First-principles data

crystal & space group & system & theory & remark & result & experiment \\
\hline
TaPt2S4Se2 & P-3m1, trigonal & - & PBE+D3(BJ) & - & heat of formation -0.6 eV/atom & - \\
CdS & - & sheet & WC & - & ionization energy 5.2 eV & - \\
HfV3O8 & Cm, monoclinic & - & DFT-PBEsol & - & average distance from the V site to the atoms in its nearest-neighbour shell 1.931 Å & - \\
δ-MoN & P63mc, hexagonal & - & PET-OMat-S (machine-learned potential) & - & mean atomic volume 10 Å^3/atom & volume = 10.01 Å³/atom (diffraction) \\
Cs4Rb2Mn2O5 & C2/m, monoclinic & - & DFT-r2SCAN & - & net spin moment 0.0 Bohr magnetons per atom & - \\
wurtzite GaN & P63mc & +1.5% biaxial strain in the (0001) plane & GFN1-xTB (tight binding) & without LO-TO splitting & maximum zone-center phonon frequency (no LO-TO splitting) 456 1/cm & unstrained GaN (P63mc): highest zone-centre phonon = 692 cm⁻¹ (300 K, inelastic x-ray scattering) \\
In2GaAlO6 & R3, rhombohedral & - & DFT-PBEsol & - & static εr 14 & - \\
Cs2YAgF6 & Fm-3m, cubic & (110)-plane biaxial strain: +1.5% & HSE06@PBE & - & theoretical VBM–CBM gap 5.3 eV & - \\
Mg2ZnCl6 & C2/m, monoclinic & (001)-plane biaxial strain: +2%, cell clamped out of plane & PBE+D3(BJ) & - & softest optical mode frequency at q = 0 (negative if unstable) 84.09 1/cm; direction-averaged optical dielectric constant 3.037; directionally averaged long-wavelength refractive index 1.743 & - \\
A7 Sb & - & uniaxially strained by +1.5% along [0001], zero transverse strain & DFT-PBEsol & doubtful: the k-mesh, or the interpolation on it, may be too coarse & electronic density of states near the Fermi level (within about 0.2 eV) 0.087 states/eV per atom & - \\
Pb2ScTaO6 & P4/mmm, tetragonal & - & MACE-MPA-0 (machine-learned potential) & - & mean atomic volume 14 Å^3/atom & - \\
α-AlF3 & - & (0001)-plane biaxial strain: +3%, cell clamped out of plane & HSE06@PBE & - & theoretical lowest direct band-gap energy E_dir 9.868 eV & unstrained AlF3 (R-3c): band gap = 11.0 eV (approximate value) \\
lithium niobate-type ZnGeO3 & - & (10-10)-plane biaxial strain: -2% & DFT-PBE & - & conduction-band effective mass 0.22 mₑ & - \\
WS3 & P4/ncc, tetragonal & - & DFT-PBEsol & doubtful & theoretical VBM–CBM gap 0.9 eV & - \\
Na2RbBiI6 & Fm-3m & - & SevenNet-0 (machine-learned potential) & - & heat of formation -0.9 eV/atom & - \\
ordered CdS0.5Se0.5 & P3m1, trigonal & (0001)-plane biaxial strain: -1.2% & Stillinger-Weber (force field) & - & mean atomic volume 26 Å^3/atom & - \\
Ge2Si & Fm-3m, cubic & - & DFT-r2SCAN & - & electronic density of states near the Fermi level (within about 0.2 eV) 0.463 states/eV per atom; average vF 12.71 10⁵ m/s; C11 61.99 GPa; C12 65.47 GPa; C44 -6.71 GPa & - \\
ZnSnN2 & R-3m, rhombohedral & - & TPSS & - & theoretical lowest direct band-gap energy E_dir 0.671 eV & - \\
Cd2PI & R3m, rhombohedral & (0001)-plane biaxial strain: -0.5% & PBE+D3(BJ) & - & perpendicular strain ε⊥ along the (0001) normal 0.294 % & - \\
La3PbVO8 & Cmcm, orthorhombic & - & PBE+U & - & mean atomic volume 16 Å^3/atom & volume = 15.94 Å³/atom (100 K, diffraction) \\
Mo4SSeTe6 & Pm, monoclinic & - & r²SCAN+D3(BJ) & - & unit-cell edge length a 5.988 Å; b-axis lattice constant 3.457 Å; lattice parameter c 13.74 Å; volumetric mass density 7.360 g/cm³; nearest-neighbor distance averaged over all atoms 2.627 Å; conventional unit-cell parameter β 90.01 degrees & - \\
KSrCO3F & P-6m2 & +2% biaxial strain in the (11-20) plane & DFT-PBE & - & perpendicular strain ε⊥ along the (11-20) normal -1.261 % & - \\
CaZn2P2 & P-3m1, trigonal & - & MACE-MPA-0+D3(BJ) (machine-learned potential) & - & mean atomic volume 19 Å^3/atom & volume = 19.31 Å³/atom (diffraction) \\
α-AuO2F6 & - & at 4.5 GPa & r²SCAN+D3(BJ) & - & mean atomic volume 11 Å^3/atom & AuO2F6 (P-1) at ambient pressure: volume = 13.27 Å³/atom (diffraction) \\
WMoS2Te2 & - & 2D form & DFT-PBEsol & - & theoretical VBM–CBM gap 1.2 eV & - \\
TaC & P63/mmc, hexagonal & initial structure: wurtzite & DFT (LDA) & - & heat of formation -0.5 eV/atom & TaC (Fm-3m): formation enthalpy = -146.4 kJ/mol (single crystal, 298 K) \\
Pt2NiCu9 & P4/mmm, tetragonal & (110)-plane biaxial strain: -3%, cell clamped out of plane & DFT (LDA) & - & nearest-neighbor distance averaged over all atoms 2.437 Å; shortest Ni–neighbor distance in the first coordination shell 2.399 Å; distance from nickel to the furthest atom in its first coordination sphere 2.552 Å & - \\
Na4MgTe2Cl2 & I4/mmm & -2.25% uniaxial strain along [110] & DFT-PBE & doubtful & distance from chlorine to the furthest atom in its first coordination sphere 2.977 Å & - \\
Fe2AsBr & P-6m2, hexagonal & NSP calculation & DFT-PBEsol & - & mean atomic volume 15 Å^3/atom & - \\
HfTiN & Pmn21, orthorhombic & - & DFT-r2SCAN & - & unit-cell edge length a 3.139 Å; b-axis lattice constant 5.187 Å; lattice parameter c 5.092 Å; volumetric mass density 9.630 g/cm³; nearest-neighbor distance averaged over all atoms 2.137 Å; shortest N–neighbor distance in the first coordination shell 2.099 Å & - \\
Ni3Sb & Pm-3m, cubic & - & CHGNet 0.3.0 (machine-learned potential) & - & mean atomic volume 13 Å^3/atom & Ni3Sb (Pmmn): volume = 13.02 Å³/atom (diffraction) \\
Zr3Ge3N8 & Imm2, orthorhombic & - & DFT-PBEsol & - & conduction-band effective mass 0.25 mₑ & - \\